Simulation summary

G0W0 with the Bethe-Salpeter equation (from r2SCAN) gives orthorhombic CaHfO3 [Pnma] a theoretical E_g^opt (G0W0+BSE) of 6.35 eV, a G0W0-BSE energy of the first direct exciton of 6.35 eV and a theoretical exciton binding energy E_b accounted for in the optical band gap of 0.53 eV.

G0W0 with the Wannier-Mott model (from r2SCAN) predicts that Ag3AsSe4 [Pmn21] (remark: with the binding by the Wannier-Mott model) has a theoretical E_g^opt (G0W0+BSE) of 0.83 eV and a G0W0-BSE energy of the first direct exciton of 0.90 eV.

G0W0 with the Bethe-Salpeter equation (from r2SCAN) predicts that yttrium oxytungstate (Y2WO6) [P212121] has a theoretical E_g^opt (G0W0+BSE) of 4.16 eV, a G0W0-BSE energy of the first direct exciton of 4.22 eV and a theoretical exciton binding energy E_b accounted for in the optical band gap of 1.12 eV.

G0W0 with the Bethe-Salpeter equation (from r2SCAN) predicts that BaMgO6SrW [F-43m] has a theoretical E_g^opt (G0W0+BSE) of 3.73 eV, a G0W0-BSE energy of the first direct exciton of 3.80 eV and a theoretical exciton binding energy E_b accounted for in the optical band gap of 1.10 eV.

G0W0 with the Bethe-Salpeter equation (from r2SCAN) gives LiBC4N4 [P-43m] (remark: estimated for the indirect exciton, with the direct one at 7.06 eV) a theoretical E_g^opt (G0W0+BSE) of 6.94 eV.

G0W0 with the Bethe-Salpeter equation (from r2SCAN) gives KScP2O7 [P21/c] a theoretical E_g^opt (G0W0+BSE) of 7.11 eV, a G0W0-BSE energy of the first direct exciton of 7.20 eV and a theoretical exciton binding energy E_b accounted for in the optical band gap of 1.50 eV.

G0W0 with the Bethe-Salpeter equation (from r2SCAN) gives powellite (calcium molybdate) a theoretical E_g^opt (G0W0+BSE) of 4.34 eV, a G0W0-BSE energy of the first direct exciton of 4.34 eV and a theoretical exciton binding energy E_b accounted for in the optical band gap of 1.37 eV. Experimentally, it has a band gap of 3.87 eV (powder, optical band gap).

G0W0 with the Bethe-Salpeter equation (from r2SCAN) predicts that ZrGe2O6 [P-31m] (remark: estimated for the indirect exciton, with the direct one at 5.38 eV) has a theoretical E_g^opt (G0W0+BSE) of 5.16 eV.

G0W0 with the Bethe-Salpeter equation (from r2SCAN) gives magnesium hafnate (MgHfO3) [R-3] a theoretical E_g^opt (G0W0+BSE) of 6.65 eV, a G0W0-BSE energy of the first direct exciton of 6.65 eV and a theoretical exciton binding energy E_b accounted for in the optical band gap of 0.98 eV.

G0W0 with the Wannier-Mott model (from r2SCAN) gives Al2MgTe4 [I-4] (remark: with the binding by the Wannier-Mott model) a theoretical E_g^opt (G0W0+BSE) of 3.50 eV and a G0W0-BSE energy of the first direct exciton of 3.50 eV.

G0W0 with the Bethe-Salpeter equation (from r2SCAN) predicts that fluorophenol (C6H5OF) [P21] has a theoretical E_g^opt (G0W0+BSE) of 4.65 eV, a G0W0-BSE energy of the first direct exciton of 4.65 eV, a theoretical exciton binding energy E_b accounted for in the optical band gap of 2.00 eV and a lowest singlet exciton binding energy based on G0W0 quasiparticle energies of 2.00 eV.

G0W0 with the Wannier-Mott model (from r2SCAN) predicts that InSTe [P21/c] (remark: estimated for the indirect exciton, with the direct one at 1.71 eV, and with the binding by the Wannier-Mott model) has a theoretical E_g^opt (G0W0+BSE) of 1.52 eV.

G0W0 with the Bethe-Salpeter equation (from r2SCAN) gives wolframite-type ScTaO4 [P2/c] a theoretical E_g^opt (G0W0+BSE) of 5.57 eV, a G0W0-BSE energy of the first direct exciton of 5.57 eV and a theoretical exciton binding energy E_b accounted for in the optical band gap of 0.78 eV.

G0W0 with the Bethe-Salpeter equation (from r2SCAN) gives FGaO [Pnma] a theoretical E_g^opt (G0W0+BSE) of 5.77 eV, a G0W0-BSE energy of the first direct exciton of 5.77 eV and a theoretical exciton binding energy E_b accounted for in the optical band gap of 0.51 eV.

G0W0 with the Bethe-Salpeter equation (from r2SCAN) gives Ca5Ga6O14 [Cmc21] a theoretical E_g^opt (G0W0+BSE) of 5.34 eV, a G0W0-BSE energy of the first direct exciton of 5.34 eV and a theoretical exciton binding energy E_b accounted for in the optical band gap of 0.48 eV.

G0W0 with the Bethe-Salpeter equation (from r2SCAN) gives indium niobate (InNbO4) [P2/c] (remark: estimated for the indirect exciton, with the direct one at 4.64 eV) a theoretical E_g^opt (G0W0+BSE) of 4.49 eV.